Simulation summary

## NbMoN₂ (P3m1, trigonal)
SevenNet-l3i5 (machine-learned potential) results
volume: 11 Å³/atom

## PdNi3Ge2Si2 (Pm)
DFT (PBE) results
volume: 14 Å³/atom

## Ge₇Si (P3m1, trigonal)
optB88-vdW results
volume: 24 Å³/atom

## PrOCl (P4/nmm, tetragonal), (001) in-plane biaxial strain of -3%
DFT-LDA results
volume: 17 Å³/atom
experiment: unstrained PrOCl (P4/nmm): volume 18.63 Å³/atom (diffraction)

## WV2MoO10 (P-4)
PET-OMat-S+D3(BJ) (machine-learned potential) results
volume: 14 Å³/atom

## ScAlO₃ (R3c, rhombohedral)
r2SCAN meta-GGA results
volume: 10 Å³/atom
experiment: ScAlO3 (Pnma): volume 9.30 Å³/atom (283 K, diffraction)

## SrLaFe₂O₆ (P4/mmm, tetragonal), moments aligned ferromagnetically
DFT (PBE) results
volume: 12 Å³/atom

## In₃GaTe₂Se₂ (P3m1, trigonal)
PET-OMAD-S+D3(BJ) (machine-learned potential) results
volume: 29 Å³/atom

## CaCu₃Ti₄O₁₂ (Im3̄, cubic), (111) in-plane biaxial strain of +1.5%
PET-OMat-S (machine-learned potential) results
volume: 11 Å³/atom
experiment: unstrained CaCu3Ti4O12 (Im-3): volume 10.15 Å³/atom (diffraction)

## PbCdTe₂ (R3̄m, rhombohedral), (0001) in-plane biaxial strain of +1.5%
DFT-LDA results
volume: 30 Å³/atom

## VRuSi (F4̄3m, cubic)
rSCAN results
volume: 15 Å³/atom

## RuWO₅ (P4/mmm, tetragonal)
MACE-MPA-0 (machine-learned potential) results
volume: 18 Å³/atom

## Zr3NbTi4Si8 (Pmm2)
MACE-MPA-0 (machine-learned potential) results
volume: 16 Å³/atom

## Co₃NiSi₈ (R3̄m, rhombohedral), uniaxially strained by +0.5% along [112̄0]
PET-OMAD-S (machine-learned potential) results
volume: 13 Å³/atom

## fcc Cu
DFT-LDA results
volume: 11 Å³/atom
experiment: volume 11.81 Å³/atom (diffraction)

## Ge₄SiC₃ (P3m1, trigonal)
rev-vdW-DF2 results
volume: 15 Å³/atom

## TaNbCrC3 (Imm2)
DFT (PBEsol) results
volume: 10 Å³/atom

## Fe2Si5 (P4/mmm), +1.5% biaxial strain in the (001) plane
PET-OMAD-S (machine-learned potential) results
volume: 13 Å³/atom

## K₂AgGaCl₆ (Fm3̄m, cubic)
DFT (PBEsol) results
volume: 25 Å³/atom

## GeSiO₄ (P6₃mc, hexagonal)
r2SCAN+rVV10 results
volume: 19 Å³/atom

## ZnSe (P4/nmm, tetragonal), (001) in-plane biaxial strain of -1.5%
r2SCAN+D3(BJ) results
volume: 22 Å³/atom
experiment: unstrained ZnSe (F-43m): volume 22.55 Å³/atom (diffraction)

## BeLa3PS4 (P-43m), +3.6% biaxial strain in the (111) plane
DFT (PBEsol) results
volume: 26 Å³/atom

## GaAl₅Sb₃As₃ (P3m1, trigonal)
DFT (PBEsol) results
volume: 26 Å³/atom

## ZnGeN₂ (P2₁/c, monoclinic), (001) in-plane biaxial strain of -0.75%
DFT (PBEsol) results
volume: 12 Å³/atom
experiment: unstrained ZnGeN2 (Pna21): volume 11.40 Å³/atom (diffraction)

## CuMoP₂S₆ (C2, monoclinic)
DFT-LDA results
volume: 18 Å³/atom

## LaScO₃ (P3m1, trigonal)
DFT (PBE) results
volume: 14 Å³/atom
experiment: LaScO3 (Pnma): volume 13.31 Å³/atom (diffraction)

## CdCl₂ (P6₃mc, hexagonal)
PBE+D3+SOC results
volume: 25 Å³/atom
experiment: CdCl2 (R-3m): volume 24.94 Å³/atom (diffraction)

## Zn₆As₃P (R3̄m, rhombohedral)
DFT (PBEsol) results
volume: 19 Å³/atom

## Co₉Cu₅ (P3m1, trigonal), (0001) in-plane biaxial strain of -0.8%
DFT (PBEsol) results
volume: 11 Å³/atom

## W₇Mo (P4̄m2, tetragonal), uniaxially strained by +3% along [110]
GFN1-xTB (tight binding) results
volume: 18 Å³/atom

## Pb₂ZrTiO₆ (P4/mmm, tetragonal)
SevenNet-l3i5 (machine-learned potential) results
volume: 14 Å³/atom

## wurtzite SiGe (P63mc), -1.5% uniaxial strain along [11-20]
vdW-DF-C09 results
volume: 22 Å³/atom